Calculated properties

B2 AuZn (space group Pm-3m), neutral B interstitial, 32-atom cell by DFT-PBE -> max. displacement of host atoms 0.464 Å
bixbyite lanthanum sesquioxide, barium replacing lanthanum (Ba_La) (site 2 of 2), 1 in 16 by r2SCAN+D3(BJ) -> ΔE_sub 4.56 eV
Cs2CdClF3 (space group Immm) by PBE+D3(BJ) -> cell volume per atom 25.0 Å³/atom
tetragonal monostrontium ruthenate (space group I4/mcm) by MACE-MPA-0 (machine-learned potential) -> cell volume per atom 12.5 Å³/atom; vs measured: SrRuO3 (Pnma): volume = 12.08 Å³/atom (diffraction)
MgAu2TiGe2 (space group R3m), (11-20) surface, 8.6 Å film by DFT-PBE -> electron work function 4.22 eV
TiBr3 (space group R-3), Mn substituting for Ti, 25% Mn by rev-vdW-DF2 -> unit-cell edge length a 6.419 Å, unit-cell edge length c 18.37 Å, average distance from the impurity site to the 6 nearest atoms 2.624 Å, lattice volume change on a per-atom basis 1.925 %
CaCu5-type LaNi5 (space group P6/mmm), Ba substituting for La, 25% Ba by BLYP -> D(E) averaged from about 0.4 eV below to about 0.4 eV above EF 1.127 states/eV per atom, spin polarization ratio near the Fermi energy -39.31 %, net spin magnetic moment per cell 6.343 μB, highest spin magnetic moment among all atomic sites 0.371 μB
(100) Cu3In2AlO6 surface (space group C2/m), 21.1 Å film by revPBE+D3(BJ) (remark: doubtful: it includes the strain energy of another functional's geometry) -> E_surf 2.04 J/m²
CdSnTe2 (space group P2/m), neutral Cd-on-Te antisite (site 2 of 4), 24-atom cell, from the pure elements by PET-OMat-S (machine-learned potential) -> formation energy 1.32 eV
Co3Al (space group Pm-3m), (111) surface, 6.1 Å film by EAM (force field) -> E_surf 1.64 J/m²
(010) Ti3CN2 surface (space group Immm), 6.3 Å film by DFT-PBEsol -> calculated band gap 0.00 eV
Ge3SSeTe (space group Cm) by DFT-PBEsol -> unit-cell edge length a 7.051 Å, unit cell dimension b 3.960 Å, unit-cell edge length c 9.616 Å
(0001) 4H-germanium surface, 13.4 Å film, hydrogen-capped by DFT-PBE -> electron affinity χ 4.23 eV
(10-10) 2H-gallium monoarsenide surface, 13.8 Å film by HSE06@PBE -> electron affinity χ 3.61 eV; vs measured: GaAs (F-43m): electron affinity = 4.07 eV (300 K)
(111) trilithium arsenide surface (space group Pm-3m), 11.4 Å film by DFT (LDA) -> D(E) averaged from about 0.2 eV below to about 0.2 eV above EF 0.415 states/eV per atom
MgSn2Br6 (space group P-31m) by PET-OMAD-S (machine-learned potential) -> cell volume per atom 30.6 Å³/atom